HSE06 run on InAl3N2As2 (P3m1), at 10 GPa finished: volume = 16.1 Å³ per atom
r2SCAN+SOC run on tetragonal ordered Mg0.5Zn0.5GeP2 (I-4, #82) finished: volume = 21.0 Å³ per atom
PET-OMAD-S (machine-learned potential) run on tetragonal Sc3BC3 (P4/mmm, #123) finished: volume = 12.0 Å³ per atom
PBEsol run on triclinic RuAs4 (P-1, #2) finished: volume = 18.7 Å³ per atom
PET-MAD-S 1.6 (machine-learned potential) run on orthorhombic HfLi2Cs2Se4 (C222, #21) finished: volume = 31.7 Å³ per atom
PET-OMAD-S (machine-learned potential) run on rhombohedral ordered Ga2P0.5Sb0.5Bi (R3m, #160) finished: volume = 27.7 Å³ per atom
LDA run on cubic GaAlY6CN (F-43m, #216) finished: volume = 21.0 Å³ per atom
r2SCAN+SOC run on orthorhombic Sn2F3I (Cmcm, #63) finished: volume = 23.1 Å³ per atom [lab value: volume 22.97 Å³/atom (diffraction)]
PBEsol run on tetragonal Ga3P2Sb (P-4m2, #115) finished: volume = 22.7 Å³ per atom
HSEsol run on rhombohedral CoRbF6 (R-3m, #166) finished: volume = 15.3 Å³ per atom
rVV10 run on SbOF (P21) finished: volume = 16.2 Å³ per atom [lab value: SbOF (Pnma): volume 16.62 Å³/atom (diffraction)]
r2SCAN run on orthorhombic GaCuSeTe (I212121, #24) finished: volume = 24.5 Å³ per atom
PET-OMAD-S (machine-learned potential) run on monoclinic ordered Ba1.5Sr0.5Ag2S3 (Cm, #8) finished: volume = 24.1 Å³ per atom
PET-MAD-S 1.6 (machine-learned potential) run on trigonal Al2InN3 (P-3m1, #164), at a pressure of 6 GPa finished: volume = 9.4 Å³ per atom
MACE-MPA-0 (machine-learned potential) run on TaNb2Bi3 (I41md) finished: volume = 22.9 Å³ per atom
r2SCAN run on cubic ordered Mo3Sn0.5Ge0.5 (Pm-3, #200) finished: volume = 15.9 Å³ per atom
r2SCAN run on orthorhombic gallium oxide (Ga2O3) (Pnma, #62) (remark: doubtful: the cells may differ in a second way, such as a distortion that only some of them made, so their differences needn't come from the stated change) finished: volume = 11.6 Å³ per atom [lab value: Ga2O3 (C2/m): volume 10.44 Å³/atom (273 K, diffraction)]
r2SCAN+SOC run on hexagonal InZr2N (P63/mmc, #194), (0001)-plane biaxial strain: +0.75% finished: volume = 17.6 Å³ per atom
HISS run on ScHf2Pt3 (P4/mmm) finished: volume = 18.5 Å³ per atom
PBEsol run on tetragonal VNbC (P4/nmm, #129) finished: volume = 11.9 Å³ per atom
SOGGA11 run on tetragonal Al2RuCa (P4/mmm, #123) finished: volume = 19.1 Å³ per atom
r2SCAN run on orthorhombic In2RuFeSc2 (Amm2, #38) (remark: doubtful: a missing or small moment may come from starting with too little spin, or none) finished: volume = 17.7 Å³ per atom
HISS run on Hf2V2CN3 (Cmmm) finished: volume = 10.4 Å³ per atom
CHGNet 0.3.0 (machine-learned potential) run on cubic MnZr3O (Pm-3m, #221) finished: volume = 18.3 Å³ per atom
PBEsol run on cubic GaRhRuNb (F-43m, #216) finished: volume = 14.5 Å³ per atom
r2SCAN run on tetragonal AlFeLa2O6 (I4/m, #87), (001)-plane biaxial strain: +1.5% (remark: not the ground state) finished: volume = 11.7 Å³ per atom
r2SCAN+D3(BJ) run on orthorhombic GeAsSe (Pnna, #52), uniaxially strained by +1.5% along [010] finished: volume = 25.8 Å³ per atom [lab value: unstrained GeAsSe (Pnna): volume 24.94 Å³/atom (diffraction)]
GFN1-xTB (tight binding) run on Ga2AlAs2P (Cm) finished: volume = 22.7 Å³ per atom
PBEsol run on rhombohedral AlPtCaSr (R3m, #160) finished: volume = 30.6 Å³ per atom
PET-OMat-S+D3(BJ) (machine-learned potential) run on monoclinic indium sulfide (In2S3) (C2/m, #12), (001)-plane biaxial strain: +3% finished: volume = 23.8 Å³ per atom [lab value: unstrained In2S3 (R-3c): volume 21.83 Å³/atom (diffraction)]
SG4 run on GaAl2P3 (Immm) finished: volume = 16.0 Å³ per atom
HSE06 run on tetragonal Ru2BaGeP (I4mm, #107) finished: volume = 20.2 Å³ per atom